Computed values

Calculations on BaAu2S2 (I41/amd) with HSEsol yield a net moment of 0.00 μB per atom.
With HSEsol, we obtain for trigonal AlGeO3 (P-31m, No. 162) a net moment of 0.00 μB per atom.
Calculations on rhombohedral CaHf(BO3)2 (R-3, No. 148) (temperature: 300, mass of: Hf, mass: 118.7) with Boltzmann equation in r2SCAN, with Hf's mass set to 118.7 yield a mean lattice thermal conductivity at 300 K by the Boltzmann equation in r2SCAN, with one element's mass changed of 7.32 W/(m K), a lattice thermal conductivity in its best direction at 300 K by the Boltzmann equation in r2SCAN, with one element's mass changed of 8.44 W/(m K), a lattice thermal conductivity in its worst direction at 300 K by the Boltzmann equation in r2SCAN, with one element's mass changed of 5.07 W/(m K), a ratio of the best direction's lattice thermal conductivity to the worst's at 300 K by the Boltzmann equation in r2SCAN, with one element's mass changed of 1.66, a mean lattice thermal conductivity with one isotope of each element at 300 K by the Boltzmann equation in r2SCAN, with one element's mass changed of 7.44 W/(m K) and a mean width of the phonons, as a share of their frequency, at 300 K by the Boltzmann equation in r2SCAN, with one element's mass changed of 1.54 %.
With strained cells' stresses (r2SCAN), we obtain for monoclinic BaSnI4 (P2/c, No. 13) a longitudinal modulus, as AMSET was given it of 28 GPa.
Calculations on hexagonal CaPr2 (P63/mmc, No. 194) with r2SCAN yield a volume of 39.0 Å³ per atom.
Calculations on orthorhombic AgMg2InS4 (Pmn21, No. 31) (temperature: 600, bands: hse06, carriers: electrons, doping: 19) with AMSET without the carriers' screening of phonons (r2SCAN's bands fitted to HSE06's, with spin-orbit coupling) yield a Seebeck coefficient with 10¹⁹ electrons per cm³ at 600 K by AMSET of -212 μV/K, a peak power factor with electrons at 600 K by AMSET of 3.2 μW/(cm K²), a peak power factor with electrons at 600 K by AMSET along the best axis of 3.3 μW/(cm K²), a ratio of the best axis's peak power factor with electrons at 600 K by AMSET to the worst axis's at that doping of 1.1 and a peak figure of merit with electrons at 600 K for an assumed lattice of 0.16.
With HSE06, we obtain for KFeO2 (I-42d) a computed band gap of 4.55 eV.
Calculations on the (103) orthorhombic Nb3C2 surface (Fddd, No. 70) with r2SCAN yield a work function of 3.81 eV.
With r2SCAN, for the best-conducting or the mean polarisation, we obtain for Zr3CdO (Pm-3m) (remark: above a zero of ε1 at 1.24 eV that is too damped to count) an energy of the lowest plasmon for the best-conducting or the mean polarisation of 8.45 eV.
Calculations on Th2SiS (I41/amd) with r2SCAN yield an energy of formation of -1.45 eV per atom.
Calculations on trigonal Li2ZnS2 (P3m1, No. 156) with r2SCAN yield an electronic permittivity of 4.74.
With r2SCAN, we obtain for triclinic CsGeTaS5 (P-1, No. 2) a bulk modulus of 17 GPa.
With r2SCAN+U, we obtain for tetragonal CrTiSbO6 (P-421m, No. 113) a density of 5.45 g/cm³ and an energy above competing phases of 12 meV/atom.
With r2SCAN, we obtain for NiMnSc2O6 (P21/c) a lowest optical vibration at Γ of 83 cm⁻¹.
Calculations on beta-Sr2SiO4 (P21/c) with r2SCAN, at 300 K with vibrations yield a volume at 300 K with vibrations by r2SCAN of 14.17 Å³ per atom.
With r2SCAN+rVV10, we obtain for monoclinic CaV2O6 (C2/m, No. 12) an energy of formation of -2.84 eV per atom. In experiments on CaV2O6 (C2/m), the formation enthalpy is -2329 kJ/mol (298 K, Kubaschewski's thermochemical tables).
Calculations on rock-salt LaTe (Fm-3m) with r2SCAN yield a volume of 34.2 Å³ per atom. Experimentally, LaTe (Fm-3m) has a volume of 33.11 Å³/atom (diffraction).
Calculations on orthorhombic Y2InSe (Cmcm, No. 63) with PBEsol yield a resistivity at 300 K of a square wire 8 nm wide of 45.9 μΩ cm.
Calculations on monoclinic BeGeAsP (Cc, No. 9) with HSE06 with spin-orbit coupling where it matters, averaged at 300 K, over all directions yield a mean hole mass in HSE06 of 0.332 mₑ.
Calculations on orthorhombic Ca3Zr2O7 (Cmcm, No. 63) with r2SCAN with the gap of HSE06, with independent particles yield a film's extinction coefficient k at 365 nm of 0.00 and a film's refractive index n at 365 nm of 2.04.
Calculations on monoclinic Li3Ba2NbN4 (C2/c, No. 15) with r2SCAN yield a density of 4.79 g/cm³, an energy above competing phases of 4 meV/atom and a cohesive energy of 4.43 eV/atom.
Calculations on the (103) surface of ThFe2Ge2 (I4/mmm) with r2SCAN yield a work function of 3.90 eV.
With Boltzmann equation in the hybrid HSE06, we obtain for orthorhombic NaGe3P3 (Pmc21, No. 26) a share of the lattice thermal conductivity that is tunnelling between modes in HSE06 at 300 K of 2.58 %, a ratio of the best direction's lattice thermal conductivity to the worst's at 300 K by the Boltzmann equation in HSE06 of 12.69, a lattice thermal conductivity in its worst direction at 300 K by the Boltzmann equation in HSE06 of 0.69 W/(m K), a mean width of the phonons, as a share of their frequency, in HSE06 at 300 K of 1.3 % and a mean lattice thermal conductivity at 300 K by the Boltzmann equation in HSE06 of 3.78 W/(m K).
Calculations on melilite-type K2CoV2O7 (temperature: 100) with Boltzmann equation in r2SCAN+U (remark: without scattering by spins) yield a mean lattice thermal conductivity at 100 K by the Boltzmann equation in r2SCAN+U of 2.54 W/(m K), a lattice thermal conductivity in its worst direction at 100 K by the Boltzmann equation in r2SCAN+U of 1.60 W/(m K) and a ratio of the best direction's lattice thermal conductivity to the worst's at 100 K by the Boltzmann equation in r2SCAN+U of 1.88.